1. tetragonal PdCuAsSe (space group P4/nmm, #129): PBEsol electronic density of states near the Fermi level (within about 0.2 eV) 0.373 states/eV per atom
2. BaGaSi (space group Pmmm): r2SCAN+SOC electronic density of states near the Fermi level (within about 0.2 eV) 0.407 states/eV per atom
3. cubic W$_2$CrFe (space group Fm$\bar{3}$m, #225): v2-sregTM electronic density of states near the Fermi level (within about 0.2 eV) 0.529 states/eV per atom, degree of spin polarisation around E$_F$ 27.16 %, largest single-site spin moment (m$_{max}$) 1.763 μ_B
4. orthorhombic ZrSi$_2$CGe$_2$ (space group Imm2, #44), (100) in-plane biaxial strain of +3%: v2-sregTM electronic density of states near the Fermi level (within about 0.2 eV) 0.316 states/eV per atom
5. trigonal SnPtS$_2$Se$_2$ (space group P$\bar{3}$m1, #164), (0001) in-plane biaxial strain of -1%: rev-vdW-DF2 electronic density of states near the Fermi level (within about 0.2 eV) 0.134 states/eV per atom, strain energy 1.822 meV per atom, ⟨σ$_∥$⟩ (tension positive) -1.325 GPa
6. tetragonal HgCdSn$_2$Sb$_4$ (space group I$\bar{4}$, #82): r2SCAN electronic density of states near the Fermi level (within about 0.2 eV) 0.017 states/eV per atom
7. SrAg (space group Pm-3m), on the lattice of SrMg: LDA electronic density of states near the Fermi level (within about 0.2 eV) 0.894 states/eV per atom, mean Fermi velocity ⟨v$_F$⟩ 5.520 10⁵ m/s
8. tetragonal LaAg$_2$Si$_2$ (space group I4/mmm, #139): HSE06 electronic density of states near the Fermi level (within about 0.2 eV) 0.202 states/eV per atom
9. face-centered cubic Pt, under uniaxial strain of +1% in the [001] direction: WC electronic density of states near the Fermi level (within about 0.2 eV) 1.813 states/eV per atom, mean Fermi velocity ⟨v$_F$⟩ 4.249 10⁵ m/s, polarization-averaged intraband plasma energy 8.769 eV, Drude ħω_p (ab-plane component) 8.766 eV, c-axis Drude plasma frequency 8.774 eV, direction-averaged ρλ 3.470 10⁻¹⁶ Ω m² [experiment: unstrained Pt (Fm-3m): plasma energy 6.6 eV (300 K, infrared Drude fit), plasma energy 5.15 eV (Drude fit by eye to infrared optical constants)]
10. HfMoSi2C4 (space group P3m1): r2SCAN+SOC (remark: doubtful: the average over energy may be far from the value at the Fermi level itself, and can even change the other way) electronic density of states near the Fermi level (within about 0.2 eV) 0.326 states/eV per atom
11. monoclinic GaAl$_3$N$_3$As (space group Cm, #8), under 2 GPa: PBEsol electronic density of states near the Fermi level (within about 0.2 eV) 0.093 states/eV per atom
12. ScNiMg (space group P-62m): r2SCAN electronic density of states near the Fermi level (within about 0.2 eV) 0.824 states/eV per atom
13. orthorhombic MnNiIrSn (space group Pmmm, #47): LDA electronic density of states near the Fermi level (within about 0.2 eV) 0.645 states/eV per atom, mean Fermi velocity ⟨v$_F$⟩ 2.795 10⁵ m/s, degree of spin polarisation around E$_F$ -34.08 %, largest single-site spin moment (m$_{max}$) 3.202 μ_B
14. rhombohedral Sr$_2$PdCu (space group R3m, #160), (11$\bar{2}$0) in-plane biaxial strain of -2%: PBEsol electronic density of states near the Fermi level (within about 0.2 eV) 0.641 states/eV per atom, mean Fermi velocity ⟨v$_F$⟩ 4.582 10⁵ m/s, strain energy 3.653 meV per atom, ⟨σ$_∥$⟩ (tension positive) -0.945 GPa
15. cubic ScPtAgIn (space group F$\bar{4}$3m, #216): BEEF-vdW electronic density of states near the Fermi level (within about 0.2 eV) 0.563 states/eV per atom, mean Fermi velocity ⟨v$_F$⟩ 5.379 10⁵ m/s
16. tetragonal V$_2$Te (space group P4/nmm, #129): vdW-DF3-opt1 electronic density of states near the Fermi level (within about 0.2 eV) 0.851 states/eV per atom